Simulation summary

* Mo2SeS3 (space group P21/m), (001) surface, slab: large: the study of adsorption in HSE06+D4 (starting from r2SCAN+rVV10's structures) adsorption energy of H by HSE06+D4 1.65 eV
* Y3Se2 (space group Pnma), (100) surface: r2SCAN meta-GGA work function 3.21 eV
* trigonal Sr17Cu18HgP18 (space group No. 164): HSE06 hybrid DFT theoretical band gap 0.00 eV
* orthorhombic BaLu2O4 (space group No. 62): r2SCAN meta-GGA energy of a vacancy of O in a face 5.64 eV
* (10-17)-oriented rhombohedral Y4SeS2 surface (space group No. 166): r2SCAN meta-GGA adsorption energy of whole H2 in r2SCAN -0.21 eV
* CaNi3ZnAl (space group P-62m): r2SCAN meta-GGA density 5.78 g/cm³, energy above competing phases 20 meV/atom, cohesive energy 3.88 eV/atom, states at Fermi level 0.43 per eV per atom
* (11-23)-oriented hexagonal KZnBi surface (space group No. 187): RPBE surface energy 0.22 J/m²
* Dy5Hf3N8 (space group R-3m): r2SCAN meta-GGA shear modulus 159 GPa, Young's modulus 382 GPa
* Li2UO4 (space group Pnma): r2SCAN meta-GGA volume 11.6 Å³ per atom; vs measured: volume 11.73 Å³/atom (diffraction)
* (101)-oriented tetragonal Zr6Pb2O surface (space group No. 128): r2SCAN meta-GGA work function 4.08 eV
* (0001)-oriented hexagonal Co3Si surface (space group No. 194): RPBE adsorption energy of H by RPBE -0.50 eV
* In2Te2S (space group R3m): r2SCAN+rVV10 magnetic moment 0.00 μB per atom
* LiCaAlN2 (space group P21/c): r2SCAN meta-GGA magnetic moment 0.00 μB per atom
* (132)-oriented orthorhombic Al5As3Se3 surface (space group No. 25): r2SCAN meta-GGA surface energy 0.73 J/m²
* orthorhombic ThTaN3 (space group No. 62): r2SCAN meta-GGA bulk modulus 257 GPa
* Lu7Ru2Te2 (space group Imm2): r2SCAN meta-GGA (remark: the magnetic order is undecided) magnetic moment 0.00 μB per atom
* Co3Ni (space group P63/mmc), (10-10) surface: r2SCAN meta-GGA surface energy 2.44 J/m²
* orthorhombic ZrNb2C2 (space group No. 71): r2SCAN meta-GGA volume 14.2 Å³ per atom
* Nb3Te2 (space group I4/mmm), (001) surface: RPBE adsorption energy of H by RPBE 0.63 eV
* rhombohedral YInTe2 (space group No. 166): the study of doping limits (r2SCAN+rVV10, against HSE06's band edges) n-type doping limit below the conduction-band bottom 0.73 eV, p-type doping limit above the valence-band top -0.92 eV
* trigonal Ta6CN2 (space group No. 162), He_i center: r2SCAN meta-GGA binding energy of one added He atom -4.51 eV, volume that one added He atom takes up 4.2 Å³, change of the cell's net moment with one He atom added 0.00 μB
* monoclinic CaGe3Se4 (space group No. 6): r2SCAN+rVV10 formation energy -0.70 eV per atom
* rhombohedral perovskite lanthanum gallate: HSE06 hybrid DFT theoretical least direct gap 5.73 eV; vs measured: LaGaO3 (orthorhombic perovskite, Pnma): band gap 4.4 eV
* tetragonal AgCuMgSiTe4 (space group No. 82), carriers: holes: HSE06 with spin-orbit coupling where it matters, at 300 K density-of-states mass of the holes in HSE06 0.53 mₑ
* monoclinic Ba8CoNb7O28 (space group No. 8): HSEsol formation energy -2.78 eV per atom
* cubic Cu3AlS4 (space group No. 215), neutral Vac_Cu center, Cu-rich: r2SCAN meta-GGA formation energy 1.87 eV
* monoclinic tristrontium tungstate (space group No. 14): HSE06 hybrid DFT theoretical least direct gap 4.74 eV
* orthorhombic MoPt2Si3 (space group No. 26): r2SCAN meta-GGA shear modulus 104 GPa, Young's modulus 267 GPa
* TbNi4Cu (space group Cmmm): GGA-PBEsol volume 13.2 Å³ per atom
* cubic PtSn15Te16 (space group No. 229): r2SCAN+rVV10 bulk modulus 47 GPa
* 14H-SiC (space group P3m1), (11-22) surface: r2SCAN meta-GGA (remark: may be polar) surface energy 3.27 J/m²; vs measured: SiC (phase not stated): mean surface energy 2.8 J/m² (ceramic)
* triclinic Cu2ZnGeTeSe3 (space group No. 1): the study of doping limits (r2SCAN+rVV10, against HSE06's band edges) n-type doping limit below the conduction-band bottom 0.53 eV, p-type doping limit above the valence-band top -0.03 eV, lower doping limit -0.03 eV